monoclinic LaCu6: calculated and measured properties

Volume. Calculations give 14.9 Å³/atom with DFT-r2SCAN. Experiment gives 15.26 Å³/atom (diffraction).